Computed values

Compound	Symmetry	System	Method	Remark	Result	measured
Co2Ga3	P-3m1, no. 164	-	DFT (r2SCAN)	-	near-Fermi-level density of states (DOS, window half-width ≈ 0.2 eV) 0.805 states/eV per atom	-
Ru2Pt3	R-3m	-	PET-OMat-S (machine-learned potential)	-	elastic tensor component C44 61.47 GPa; Hill-averaged Poisson ratio 0.336; polycrystalline longitudinal elastic wave velocity vl 4.651 km s⁻¹; transverse elastic wave velocity in the polycrystal 2.311 km s⁻¹; ΘD (elastic) 313.9 K	-
GaAl2As2Sb	Cm, no. 8	-	GW (G0W0@HSE06)	-	calculated min. direct gap 2.011 eV	-
La2AsTe	R-3m, no. 166	ε_biax = -0.5% in the (11-20) plane	hybrid DFT (HSE06)	-	volume 31.3 A^3/atom	-
AgIn2SbTe2	I-4m2, no. 119	-	rVV10	-	B0 38 GPa	-
Cd2Zn3S3Te2	R3m, no. 160	-	DFT (r2SCAN)	-	heat of formation -0.69 eV atom⁻¹	-
Al2Ga2TeSSe4	Pm	-	r2SCAN+D3(BJ)	-	frequency of the highest optical mode at Γ in the computed cell 390.4 1/cm; E_mix (ref. AlGaSSe2 and AlGaTeSe2, both R3m) 14.26 meV/atom	-
GaAl3N2P2	Pm, no. 6	+4.5% [001] uniaxial strain	DFT (PBEsol)	-	volume 15.2 A^3/atom	-
AuCu	Pmmn, no. 59	-	DFT (r2SCAN)	-	a-axis length 2.814 Å; c lattice constant 6.042 Å; density 14.73 g/cc; average nearest-neighbour interatomic distance 2.605 Å	AuCu (tetra-auricupride, P4/mmm): density 15.03 g/cm³
SrPdF6	Fm-3m, no. 225	-	DFT (LDA)	doubtful	electron band mass 1.44 mₑ	-
TiCoNiAl	F-43m, no. 216	-	DFT (r2SCAN)	-	volume 12.5 A^3/atom	-
Hg4SSe2Te	C2/m, no. 12	-	DFT (r2SCAN)	-	avg. NN distance at the Hg site (6 neighbors) 2.899 Å	-
gahnite (ZnAl2O4)	-	ε_biax = -1.5% in the (001) plane	DFT (r2SCAN)	-	volume 9.3 A^3/atom	unstrained ZnAl2O4 (Fd-3m): volume 9.44 Å³/atom (diffraction)
Cd3Sn3Se2Te4	C2/m	-	DFT (PBEsol)	-	heat of formation -0.32 eV atom⁻¹	-
In4PAs2Sb	Pmm2, no. 25	-	DFT (r2SCAN)	-	frequency of the lowest Γ-point optical mode (negative values denote imaginary frequencies) 43.54 1/cm; isotopically pure lattice thermal conductivity κ_pure at 300 K, averaged over x, y and z 13.97 W/(m K)	-
LaAg2Al3	P6/mmm, no. 191	-	hybrid DFT (HSE06)	-	elastic tensor component C33 168.6 GPa; elastic tensor component C44 58.42 GPa; Hill-averaged Poisson ratio 0.243; polycrystalline longitudinal elastic wave velocity vl 5.076 km s⁻¹; transverse elastic wave velocity in the polycrystal 2.958 km s⁻¹; ΘD (elastic) 360.1 K	-